orthorhombic magnesium silver telluride (MgAgTe2) (space group Amm2) / r²SCAN / electron-phonon interaction constant lambda 0.465 / conduction-electron mean free path at 300 K 5.532 nm
orthorhombic W2Mo intermetallic (space group Cmmm) / GGA-PBEsol / electron-phonon interaction constant lambda 0.316 / conduction-electron mean free path at 300 K 15.10 nm
orthorhombic HfNbNi intermetallic (space group Ima2), lattice parameters set to TaNbNi values / r²SCAN / electron-phonon interaction constant lambda 0.606 / conduction-electron mean free path at 300 K 2.581 nm
rock-salt tantalum carbide (space group Fm-3m), shear strain of +0.75% between the [001] and [110] directions / GGA-PBEsol / electron-phonon interaction constant lambda 0.767 / conduction-electron mean free path at 300 K 4.713 nm; vs lab value: unstrained TaC (rock salt, Fm-3m): electron–phonon coupling constant = 0.65 (powder, by McMillan's formula, specific heat and Tc with McMillan formula)
RuIr2 (space group Cmcm), on the lattice of RuCu2 / r²SCAN / electron-phonon interaction constant lambda 0.430 / conduction-electron mean free path at 300 K 8.317 nm
TaV2Ge6 (space group C222) / r²SCAN / electron-phonon interaction constant lambda 0.790 / conduction-electron mean free path at 300 K 3.289 nm
B2 RuAl (space group Pm-3m) / GGA-PBEsol / electron-phonon interaction constant lambda 0.358 / conduction-electron mean free path at 300 K 8.999 nm
monoclinic niobium nitride (NbN) (space group Cm) / r²SCAN / electron-phonon interaction constant lambda 0.554 / conduction-electron mean free path at 300 K 3.559 nm; vs lab value: NbN (Fm-3m): electron–phonon coupling constant = 0.906 (by McMillan's formula)
orthorhombic SrCuZn2Sn intermetallic (space group Imm2), lattice parameters set to SrAuZn2Sn values / GGA-PBEsol / electron-phonon interaction constant lambda 0.585 / conduction-electron mean free path at 300 K 5.856 nm
monoclinic Ru2RhPt intermetallic (space group P2/m) / r²SCAN / electron-phonon interaction constant lambda 0.590 / conduction-electron mean free path at 300 K 4.499 nm
monoclinic Ta2Al3 intermetallic (space group C2/m) / r²SCAN / electron-phonon interaction constant lambda 0.417 / conduction-electron mean free path at 300 K 7.391 nm
cubic Mg2AuAg intermetallic (space group Fm-3m), initialized in the I4/mmm phase / r²SCAN / electron-phonon interaction constant lambda 0.275 / conduction-electron mean free path at 300 K 22.14 nm
orthorhombic RuPt3 intermetallic (space group Pmmm) / GGA-PBEsol / electron-phonon interaction constant lambda 0.441 / conduction-electron mean free path at 300 K 5.274 nm
orthorhombic hafnium titanium carbide (HfTi3C4) (space group Cmmm), lattice parameters set to NbTi3C4 values / r²SCAN / electron-phonon interaction constant lambda 0.196 / conduction-electron mean free path at 300 K 23.60 nm
Sc2Ir (space group I4/mmm) / r²SCAN (remark: doubtful) / electron-phonon interaction constant lambda 0.417
cubic TaNb6Au intermetallic (space group Pm-3) / GGA-PBEsol (remark: doubtful) / electron-phonon interaction constant lambda 1.456 / conduction-electron mean free path at 300 K 1.082 nm
cubic hafnium titanium carbide (Hf3TiC4) (space group Pm-3m) / r²SCAN / electron-phonon interaction constant lambda 0.222 / conduction-electron mean free path at 300 K 16.80 nm
orthorhombic Ta2TiW3 intermetallic (space group Cmmm) / r²SCAN / electron-phonon interaction constant lambda 0.729 / conduction-electron mean free path at 300 K 5.357 nm
monoclinic titanium boride (TiB3) (space group C2/m) / r²SCAN / electron-phonon interaction constant lambda 0.285 / conduction-electron mean free path at 300 K 14.94 nm
cubic Y2AuPd intermetallic (space group Fm-3m), lattice parameters set to Y2RhPd values / r²SCAN / electron-phonon interaction constant lambda 0.571 / conduction-electron mean free path at 300 K 5.212 nm
monoclinic Ag2CuAl intermetallic (space group P2/m) / r²SCAN / electron-phonon interaction constant lambda 0.350 / conduction-electron mean free path at 300 K 14.97 nm
TaAlB (space group Cmcm), on the lattice of MoAlB / GGA-PBEsol / electron-phonon interaction constant lambda 0.350 / conduction-electron mean free path at 300 K 10.15 nm
tetragonal TiMoRu3Ni3 intermetallic (space group P4mm) / GGA-PBEsol (remark: doubtful: the k-mesh, or the interpolation on it, may be too coarse) / electron-phonon interaction constant lambda 0.380
tetragonal titanium nickel silicide (TiNiSi4) (space group P4/mmm), (100) plane strained biaxially by +0.8% / GGA-PBEsol / electron-phonon interaction constant lambda 0.258 / conduction-electron mean free path at 300 K 10.84 nm
trigonal CoNiCuAl3 intermetallic (space group P3m1), (11-20) plane strained biaxially by -1.6% / GGA-PBEsol / electron-phonon interaction constant lambda 0.203 / conduction-electron mean free path at 300 K 18.02 nm
cubic W5Mo3 intermetallic (space group Im-3m) / r²SCAN / electron-phonon interaction constant lambda 0.315 / conduction-electron mean free path at 300 K 15.30 nm
hexagonal PtPd5 intermetallic (space group P-6m2) / GGA-PBEsol (remark: doubtful) / electron-phonon interaction constant lambda 0.636
orthorhombic Nb4CN3 (space group Cmm2) / r²SCAN / electron-phonon interaction constant lambda 0.267 / conduction-electron mean free path at 300 K 7.487 nm
orthorhombic palladium nickel boride (PdNiB2) (space group Pmn2_1) / r²SCAN / electron-phonon interaction constant lambda 0.533 / conduction-electron mean free path at 300 K 4.395 nm
orthorhombic nickel monoboride (NiB) (space group Cmcm) / r²SCAN / electron-phonon interaction constant lambda 0.228 / conduction-electron mean free path at 300 K 12.20 nm
VMoSi2 (space group Pmm2), on the lattice of TiMoSi2 / GGA-PBEsol / electron-phonon interaction constant lambda 0.493 / conduction-electron mean free path at 300 K 4.247 nm
trigonal barium disilicide, (11-20) plane strained biaxially by -0.75% / r²SCAN / electron-phonon interaction constant lambda 0.353 / conduction-electron mean free path at 300 K 9.117 nm